Calculated properties

[AK13] ordered CuAlSe₁.₇₅S₀.₂₅ in Imm2, orthorhombic: calculated band gap = 1.9 eV
[evGW0@r²SCAN] C₂Cl₄N₃P in Cmcm, orthorhombic, at p = 1 GPa: calculated band gap = 6.5 eV
[HISS+SOC] Al₄NiPtRu₂ in P4mm, tetragonal: calculated band gap = 0.0 eV
[mBEEF] C₁₆H₆Cl₂N₄ in P2₁/c, monoclinic, at p = 1 GPa (remark: doubtful: the cell may not be fully relaxed): calculated band gap = 1.5 eV
[r2SCAN meta-GGA] BiCo₂MgO₆ in R3, rhombohedral, -3% (0001) biaxial strain, out-of-plane dimension fixed: calculated band gap = 0.0 eV
[HSE06+D3] elemental sulfur in P3₂21, trigonal, +1.5% [0001] uniaxial strain: calculated band gap = 3.3 eV [experimental value: unstrained S (Fddd): band gap = 2.5 eV]
[DFT-LDA] ordered SnS₀.₈Se₀.₂ in I4/m, tetragonal, in the Pb₅S₄Se lattice: calculated band gap = 0.0 eV [experimental value: SnS0.8Se0.2 (alloy, orthorhombic, Pnma): smallest direct gap = 1.2 eV (film, UV-Vis transmission)]
[BEEF-vdW] K₂SiAsP in Ima2, orthorhombic, -0.8% [001] uniaxial strain: calculated band gap = 1.2 eV
[PBEsol+DMFT] IrMn₃ in P6₃/mmc, hexagonal: calculated band gap = 0.0 eV [experimental value: IrMn3 (L12 (AuCu3 type), Pm-3m): band gap = 0 eV (metallic, no gap)]
[DFT (PBEsol)] ZnCdGeO₄ in P2/m, monoclinic: calculated band gap = 0.9 eV
[r2SCAN meta-GGA] Al₂Rh₄FeAg in P4/mmm, tetragonal: calculated band gap = 0.0 eV
[LDA+SOC] NbNaS₂ in P-6m2, hexagonal, -3% (0001) biaxial strain: calculated band gap = 0.5 eV
[HSE12s] Ti₄Ge₃O in Cmmm, orthorhombic: calculated band gap = 0.0 eV
[HSE06+D3] NOClF₄ in I4cm, tetragonal, at p = 1 GPa: calculated band gap = 3.7 eV
[DFT-LDA] PbAg₇ in Fm-3m, cubic: calculated band gap = 0.0 eV
[HSE06 hybrid DFT] CdPb₄S₂Se₃ in R-3m, rhombohedral: calculated band gap = 0.9 eV